Simulation summary

compound	space group	system	method	remark	result	measured
Ga8SnGeO16	P-1	-	r2SCAN	-	harmonic average of the effective mass of holes over crystal directions 3.252 m_e	-
InLiSe	P4/mmm	-	MS2	doubtful	⟨v_F⟩ 7.250 10⁵ m/s	-
NiAg	R-3m	under uniaxial strain of +0.5% in the [0001] direction	PBEsol	-	lattice parameter along the a axis 2.686 angstrom; unit cell dimension c 13.02 angstrom; density 10.20 g/cm³; average nearest-neighbor distance 2.667 angstrom; shortest bond length from Ni to its first coordination sphere 2.667 angstrom; first-shell Ni bond distance (max.) 2.686 angstrom	-
Zn2SnGeO6	R3	+2.25% (0001) biaxial strain, out-of-plane dimension fixed	PBEsol	-	harmonic average of the effective mass of holes over crystal directions 2.696 m_e	-
In2PAs	P-4m2	-	PBE	-	average volume per atom 28 A^3/atom	-
AlIn4GaS6	-	atomically thin sheet	PBE	-	calculated smallest valence-to-conduction band gap at the same k-point 1.966 eV	-
PtNi2Cu4	R3m	under uniaxial strain of +1% in the [0001] direction	EAM (force field)	-	strain energy E_s 0.787 meV per atom; uniaxial stress (tension positive) 2.109 GPa	-
NbPF	Cmmm	-3.6% uniaxial strain along [010]	PBEsol	-	N(E) within ~0.2 eV of E_F 0.501 states/eV per atom; uniaxial stress (tension positive) -13.70 GPa	-
beta-MoSi2	P6222	-	PET-OMat-S (machine-learned potential)	-	lowest optical-branch frequency at the BZ center (negative for an imaginary mode) 178.9 cm⁻¹	-
TiPtSe4	P2/m	-	PBE+D3(BJ)	-	density 7.465 g/cm³; average nearest-neighbor distance 2.539 angstrom; lattice parameter along the a axis 5.645 angstrom; b lattice parameter 3.644 angstrom; unit cell dimension c 6.046 angstrom; lattice angle β of the conventional cell 91.64 °	-
Cu2NBr	P-4m2	keeping the Cu2NCl lattice	PBE	-	N(E) within ~0.2 eV of E_F 0.475 states/eV per atom; ⟨v_F⟩ 4.252 10⁵ m/s	-
Cd4Te3Se	P-43m	-	PBE+D3(BJ)	-	lowest optical-branch frequency at the BZ center (negative for an imaginary mode) 21.87 cm⁻¹	-
Nb2WMoO8	Cmm2	-	PET-OMat-S (machine-learned potential)	doubtful: it relaxed to a cell whose proportions differ from the given one's by over 8%	compression modulus 193 GPa	-
cubic Laves phase CaPd2	-	-	r2SCAN	without LO-TO splitting	highest phonon wavenumber at q = 0 (without LO–TO splitting) 250 cm⁻¹	-
LiErV3O8	P3m1	-	PBE+U	-	average volume per atom 11 A^3/atom	-
PtNi3GeSi3	Pm	+2% biaxial strain in the (010) plane	PBE	-	average volume per atom 14 A^3/atom	-
SnC6	P6/mmm	-	optB88-vdW	-	N(E) within ~0.2 eV of E_F 0.256 states/eV per atom	-
Na4FeO3	Cc	under uniaxial strain of +2% in the [001] direction	PET-OMat-S (machine-learned potential)	-	strain energy E_s 1.132 meV per atom; uniaxial stress (tension positive) 1.153 GPa	-
GeSc2Te4	I-4m2	-	optB88-vdW	-	average volume per atom 30 A^3/atom	-
SnSi5Ge6	Cm	-1.2% uniaxial strain along [100]	PBE	doubtful: the gap is so narrow that the bands may be inverted	harmonic average of the effective mass of holes over crystal directions 0.103 m_e	-
rutile-type TaO2	-	-	PBEsol	-	average volume per atom 12 A^3/atom	TaO2 (I41/a): volume = 11.31 Å³/atom (diffraction)
BaAl2TiO6	I-42m	-	rigid-ion Morse (force field)	doubtful: it relaxed to a cell whose proportions differ from the given one's by over 8%	lowest optical-branch frequency at the BZ center (negative for an imaginary mode) -167.3 cm⁻¹	-
SbFeNi2O6	R3	-	PBE	doubtful	N(E) within ~0.2 eV of E_F 0.241 states/eV per atom; spin polarization near E_F -99.26 %	-
ScGaN2	P3m1	(11-20) biaxial strain, ε = +2%	PBE	-	perpendicular strain ε_⊥ along the (11-20) normal -1.562 %	-
ScCdInO4	Imma	under uniaxial strain of +1.5% in the [100] direction	PBE	-	average electron effective mass 0.26 m_e	-
SnGeO4	Cmmm	+1.2% uniaxial strain along [010]	r2SCAN	-	calculated smallest valence-to-conduction band gap at the same k-point 1.704 eV	-
Hf3Ta2NbC6	C2/m	-	PBE	-	lattice parameter along the a axis 16.72 angstrom; b lattice parameter 3.216 angstrom; unit cell dimension c 5.594 angstrom; density 12.43 g/cm³; average nearest-neighbor distance 2.259 angstrom; lattice angle β of the conventional cell 109.4 °	-
NaLi5P2	P3m1	-	HSE06@PBE	-	calculated E_g 1.6 eV	-
CuSn	P6/mmm	-	r2SCAN+rVV10	-	N(E) within ~0.2 eV of E_F 0.384 states/eV per atom	-
cubic SrZrO3	Pm-3m	-	PBE	-	calculated E_g 3.3 eV	-
NiAs-type MnSe	P63/mmc	-	HSE06	-	magnetization M 0.0 Bohr magnetons per atom	-
hexagonal GeSb4Te7	-	(0001) biaxial strain, ε = -2.4%	HSE03	-	calculated smallest valence-to-conduction band gap at the same k-point 0.513 eV	-